Calculations on CrPt$_3$ (#194) with GGA-PBEsol yield a formation energy of -0.2 eV per atom.
Calculations on Y$_2$MnS$_4$ (#227) with PET-OMat-S (machine-learned potential) (remark: without LO-TO splitting) yield a highest zone-center phonon of 317 cm⁻¹.
With vdW-DF-C09, we obtain for HfP$_2$O$_6$F$_2$ (#164) (remark: doubtful: it includes the strain energy of another functional's geometry) a formation energy of -2.7 eV per atom.
Calculations on K2NiF4-type Ca2GeO4 (I4/mmm) (-0.75% biaxial strain in the (100) plane) with r²SCAN yield an onset of strong absorption (10 per μm) of 5.479 eV, a reflectance at 589 nm of 10.22 %, a refractive index at 589 nm of 1.940, an extinction coefficient at 589 nm of 0.000, a refractive index at 193 nm of 2.499 and an extinction coefficient at 193 nm of 0.390.
Calculations on Ti$_5$WRu$_4$ (#123) with vdW-DF3-opt2 yield a theoretical band gap of 0.0 eV.
Calculations on Pt5Ni4Cu (P4/mmm) with EAM (force field) yield a shear modulus (Hill average) of 56.50 GPa, a Young's modulus (Hill average) of 155.6 GPa, an elastic constant C11 of 297.5 GPa, an elastic constant C12 of 151.1 GPa, an elastic constant C13 of 191.9 GPa and an elastic constant C33 of 235.7 GPa.
With HSE, we obtain for Ru$_2$HfGe$_2$ (#139) a theoretical band gap of 0.0 eV.
Calculations on Pt2Ge3Se5 (R-3m) (at 6 GPa) with r²SCAN (remark: doubtful) yield a density of states within about 0.2 eV of the Fermi level of 0.378 states/eV per atom.
With GGA-PBEsol, we obtain for ordered Al$_{0.5}$Ga$_{0.5}$N (#156) (P3m1 order with 38% unlike pairs) a volume of 11 Å³ per atom.
With HSE06@PBE, we obtain for KAuH$_2$S$_2$ (#6) (on the lattice of RbAuH2S2) a theoretical smallest direct gap of 2.277 eV.
With HSE, we obtain for Mg3P2 (C2/m) (-2.4% biaxial strain in the (001) plane) a volume of 19 Å³ per atom. As measured, unstrained Mg3P2 (Pn-3m) has a volume of 20.75 Å³/atom (diffraction).
With GGA-PBEsol, we obtain for TiNiCo$_2$ (#123) (at 7.5 GPa) a density of states within about 0.2 eV of the Fermi level of 1.005 states/eV per atom, a mean Fermi velocity of 2.360 10⁵ m/s, a spin polarisation near the Fermi level of -35.16 %, a largest spin moment on one atom of 0.787 μB, a magnetocrystalline anisotropy (positive for an easy axis) of 0.017 meV/atom and a magnetocrystalline anisotropy per volume (positive for an easy axis) of 0.259 MJ/m³.